Task: estimate the SevenNet-l3i5 (machine-learned potential) result for α-LiAlO2 (biaxial ε∥ = -2.4%, (0001) plane).
Answer: volume 8.0 Å³/atom
In experiments on unstrained LiAlO2 (P41212), the volume is 10.52 Å³/atom (diffraction).

Q: What does PBE0@PBE give for monoclinic Ga2AlP3 [No. 8]?
A: The computed smallest direct gap is 2.979 eV.

Q: What does PBE+D3(BJ) give for hexagonal In2SeS [No. 187]?
A: The volume is 27.7 Å³/atom.

Q: What does AM05 give for orthorhombic In3Sb [No. 25] (remark: doubtful: it includes the strain energy of another functional's geometry)?
A: The energy of formation is 0.04 eV/atom.

Q: What does PBE give for hexagonal In6GeS [No. 187]?
A: The density of states within about 0.2 eV of the Fermi level is 0.420 states/eV per atom.

Q: What does HSE06 give for a 2D sheet of Ge2SSe (with the lattice vectors of Sn2SSe)?
A: The ionization energy is 5.49 eV.

Q: What does r2SCAN give for orthorhombic Cs2ZnBr4 [No. 62] (+1.5% strain applied along the [010] axis)?
A: The hole mass (harmonic mean over directions) is 1.198 m_e.

Q: What does CHGNet 0.3.0 (machine-learned potential) give for hexagonal CoZn [No. 187] (biaxial ε∥ = +1.5%, (0001) plane) (remark: without LO-TO splitting)?
A: The top optical phonon is 257 cm-1.

Task: estimate the revTPSS result for orthorhombic Pb2SnTiO6 [No. 38] (remark: doubtful: it includes the strain energy of another functional's geometry).
Answer: energy of formation -1.87 eV/atom

Task: estimate the HSE06@PBE result for rhombohedral Ga6P5As [No. 146].
Answer: computed band gap 1.87 eV

Task: estimate the PBEsol result for monoclinic Ru3Ga4 [No. 12] (biaxial ε∥ = -0.5%, (100) plane).
Answer: longest distance from Ga to its first shell of neighbours 2.915 Å and strain normal to the (100) plane 0.729 %

Q: What does PBEsol give for MgZnHf2O6 [R3]?
A: The bulk modulus is 161 GPa.